Computed values

1. TiNiB (P-3m1): GAM mean density of states in a window of roughly ±0.2 eV centred on EF 0.540 states/eV per atom
2. TiMoReS6 (Cm): rev-vdW-DF2 mean density of states in a window of roughly ±0.2 eV centred on EF 0.208 states/eV per atom
3. UAl2 (Fd-3m): LDA mean density of states in a window of roughly ±0.2 eV centred on EF 1.837 states/eV per atom, spin polarisation of the electronic states near the Fermi level 20.24 %, largest single-site spin moment (m_max) 1.261 Bohr magnetons
4. MnGa4 (Im-3m): r²SCAN+rVV10 (remark: not the ground state) mean density of states in a window of roughly ±0.2 eV centred on EF 0.279 states/eV per atom, spin polarisation of the electronic states near the Fermi level 67.20 %, largest single-site spin moment (m_max) 1.128 Bohr magnetons; vs measured: ordered moment 0.8 μB (cubic PtHg4 type, for Mn, 1.5 K, neutron powder diffraction)
5. ErZrBi (P4/nmm), at p = 6 GPa: HSE06 (remark: doubtful) mean density of states in a window of roughly ±0.2 eV centred on EF 1.156 states/eV per atom
6. Y2Ni3ZnGe4 (P-4m2), at p = 4 GPa: LDA mean density of states in a window of roughly ±0.2 eV centred on EF 0.362 states/eV per atom
7. CrCo2Ge Heusler alloy, (110) biaxial strain, ε = -4.5%: MVS mean density of states in a window of roughly ±0.2 eV centred on EF 0.551 states/eV per atom, Fermi-surface average of vF 1.892 10⁵ m/s, spin polarisation of the electronic states near the Fermi level 86.12 %, largest single-site spin moment (m_max) 2.280 Bohr magnetons
8. HfZrTiTe6 (Cm): TPSS mean density of states in a window of roughly ±0.2 eV centred on EF 0.341 states/eV per atom